Computed values

We ran PBEsol on Sn3Ca2BaO9 [No. 123] (with the lattice vectors of BaSr2Sn3O9) and found that its mean electron mass is 0.19 m_e.
We ran rev-vdW-DF2 on Sn3SeO6 [No. 2] ((001) biaxial strain, ε = +1.6%) and found that its energy relative to the unstrained cell is 1.123 meV/atom and its mean in-plane stress, positive in tension is 0.743 GPa.
We ran vdW-DF-C09 on SnMg3O4 [No. 12] and found that its calculated band gap is 1.15 eV.
We ran PBE on FeCo [Imma] and found that its volume is 11.4 Å³/atom. As measured, FeCo (Pm-3m) has a volume of 11.66 Å³/atom (diffraction).
We ran LDA on SrNbO2Se [P4/mmm] and found that its energy of formation is -2.37 eV/atom.
When Ti3YLa2O9 [No. 164] is calculated with PBE, the volume is 12.2 Å³/atom.
We ran PBE on Ru2Al9 [P21/c] and found that its lattice constant a is 6.338 Å, its lattice constant b is 6.519 Å, its lattice constant c is 8.831 Å, its density is 4.071 g/cm³, its mean distance to the nearest neighbour is 2.522 Å and its β of the conventional cell is 95.83 °.
When Y2InGaO6 [P-6m2] is calculated with PBEsol, the elastic Debye temperature is 471.7 K.
When B2NSb [No. 187] is calculated with rev-vdW-DF2, the density is 3.631 g/cm³, the mean distance to the nearest neighbour is 1.943 Å, the lattice constant a is 3.365 Å and the mean distance from the Sb site to its 3 nearest neighbours is 1.943 Å.
When MnCrLa2S6 [No. 225] is calculated with MACE-MPA-0 (machine-learned potential), the volume is 20.7 Å³/atom.
We ran PBE on AlGaIn2O6 [No. 146] and found that its mean electron mass is 0.22 m_e.
We ran PBE on Ga2Co2La [No. 129] and found that its largest spin moment on one atom is 0.010 μB.
When Hf2TiO6 [I4/mmm] (at 4 GPa) is calculated with PBEsol, the volume is 10.0 Å³/atom.
We ran LDA on Sr3ZrHfTiO9 [Amm2] (at 10 GPa) and found that its mean electron mass is 0.57 m_e.
We ran LDA on TiSn2Se6 [C2/m] and found that its density of states within about 0.2 eV of the Fermi level is 0.315 states/eV per atom.
When β′-ZnAg is calculated with r2SCAN, the Poisson's ratio (Hill average) is 0.382.